DFT results

| crystal | space group | case | method | remark | result | measured |
|---|---|---|---|---|---|---|
| Sr₂N | R-3m | - | DFT (LDA) | - | average volume per atom 26.8 Å3/atom | - |
| CaMn₅O₈ | C2 | - | DFT-r2SCAN | - | net magnetic moment μ 0.36 μB per atom | - |
| zinc-blende SnC | F-43m | - | SCAN | - | calculated band-gap energy 0.93 eV | - |
| SnSi₃O₈ | P3m1 | - | DFT-PBE | - | calculated band-gap energy 3.18 eV | - |
| Cu₃TaAs₂I₂ | Cmm2 | +0.75% isotropic strain within the (010) plane | PW91 | - | electron effective mass 1.28 m_0 | - |
| TiSiO4 | I41md | +1.5% biaxial strain in the (100) plane, other dimensions held | GLLB-SC | - | directional harmonic mean hole mass ⟨1/m_h*⟩⁻¹ 1.794 m_0 | - |
| MgCd2STe2 | Imm2 | - | DFT-PBE | - | average volume per atom 31.6 Å3/atom | - |
| Ti₂CGe MAX phase | P6₃/mmc | +3% [0001] uniaxial strain | DFT-PBEsol | - | strain energy 8.010 meV atom⁻¹; uniaxial normal stress (compression negative) 7.273 GPa | - |
| SC16 GaAs | Pa-3 | at 1 GPa | revPBE | - | average volume per atom 22.5 Å3/atom | GaAs (F-43m) at ambient pressure: volume 22.59 Å³/atom (diffraction) |
| B₂PSb | R3m | - | DFT-r2SCAN | - | crystal density 4.880 g/cm^3; average nearest-neighbor distance ⟨d_NN⟩ 2.033 angstrom; unit-cell edge length a 3.469 angstrom; c lattice constant 17.08 angstrom; average of the 4 shortest interatomic distances from the B site 2.131 angstrom | - |
| TiVO₄ | Pnc2 | -2% [001] uniaxial strain | DFT-PBEsol | - | net magnetic moment μ 0.17 μB per atom | - |
| MnRh2O4 | Fd-3m | - | DFT-PBE | - | unit-cell edge length a 8.658 angstrom; crystal density 6.647 g/cm^3; average nearest-neighbor distance ⟨d_NN⟩ 2.052 angstrom; min. O–1NN distance 2.044 angstrom; maximum distance from O to its first-shell neighbors 2.071 angstrom | a = 8.613 Å (powder, diffraction) |
| Zr11VO24 | Pmm2 | - | DFT-PBE | - | calculated band-gap energy 0.30 eV | - |
| KBiNb₂O₆ | I-42m | - | DFT-PBEsol | - | enthalpy of formation -2.24 eV per atom | - |
| Zn₃As₂ | Pn-3m | in the Zn₃P₂ lattice | optB88-vdW | - | average DOS within approximately ±0.2 eV of the Fermi level 0.147 states/eV per atom | - |
| Nd2O2Se | P-3m1 | -2% biaxial strain in the (0001) plane | PET-OMat-S (machine-learned potential) | - | average volume per atom 19.3 Å3/atom | unstrained Nd2O2Se (P-3m1): volume 19.12 Å³/atom (diffraction) |
| NaLiTaNbO₆ | R3 | - | revTPSS | doubtful: it includes the strain energy of another functional's geometry | enthalpy of formation -2.49 eV per atom | - |
| Cu₂AlGaS₄ | I-4 | -3% equibiaxial strain in (001), other strain components zero | PBE+D3 | - | directional harmonic mean hole mass ⟨1/m_h*⟩⁻¹ 0.541 m_0 | - |
| SnGe3Se4 | C2/m | +0.5% biaxial strain in the (001) plane | WC | - | average volume per atom 23.6 Å3/atom | - |
| GaAlO3 | R3m | on the lattice of InAlO3 | DFT-PBE | without LO-TO splitting | top zone-centre optical mode 551 1/cm | - |
| GaAl₃O₆ | R3 | +1.2% isotropic strain within the (0001) plane | PBE+D3 | - | electron effective mass 0.36 m_0 | - |
| L12 Fe₃Pt | Pm-3m | -1% isotropic strain within the (001) plane | DFT-r2SCAN | - | average DOS within approximately ±0.2 eV of the Fermi level 0.933 states/eV per atom; mean Fermi speed 2.908 10⁵ m/s; electron spin polarization in an energy window around E_F -72.96 %; maximum local spin moment 3.129 μ_B; strain energy -2.329 meV atom⁻¹; mean in-plane stress σ_∥ (positive = tensile) 1.898 GPa | unstrained Fe3Pt (Cu3Au type, Pm-3m): ordered moment 2.7 μB (for Fe, 4.2 K, atomically ordered) |
| PbSe | Cmcm | - | DFT-HSE06 | doubtful | calculated minimum direct band gap 1.313 eV | PbSe (rocksalt, Fm-3m): smallest direct gap 0.29 eV (300 K) |
| GaAl₂As₃ | P3m1 | - | HSE06@PBE | - | calculated band-gap energy 1.89 eV | - |
| antiperovskite Ca₃SnO | - | -0.75% isotropic strain within the (001) plane | DFT-PBE | - | lowest optical phonon frequency at Γ (imaginary shown as negative) 111.7 1/cm | - |
| BaSrHfSnO₆ | Pmmm | [010] axis strained by +1.6%, remaining dimensions unchanged | r²SCAN+SOC | - | calculated band-gap energy 4.04 eV | - |
| Nb2AsP | Imm2 | +3% uniaxial strain along [010] | DFT-PBEsol | - | average volume per atom 16.5 Å3/atom | - |
| PdAu2InSn | P3m1 | on the lattice of CoAu2InSn | DFT-PBE | doubtful | average DOS within approximately ±0.2 eV of the Fermi level 0.330 states/eV per atom | - |
| ZnHgSeTe | P3m1 | - | SevenNet-0 (machine-learned potential) | - | bulk modulus K 43 GPa | - |
| Ca₂AlTaO₆ | I4/m | -1% [100] uniaxial strain | SevenNet-l3i5 (machine-learned potential) | - | strain energy 0.793 meV atom⁻¹; uniaxial normal stress (compression negative) -2.225 GPa | - |
| SiSn | Fm-3m | - | GFN1-xTB (tight binding) | - | ΔE (vs. P3m1 phase) -139.8 meV atom⁻¹ | - |
| zinc-blende PbS | - | - | r²SCAN+rVV10 | - | average volume per atom 35.5 Å3/atom | PbS (Fm-3m): volume 25.86 Å³/atom (120 K, diffraction) |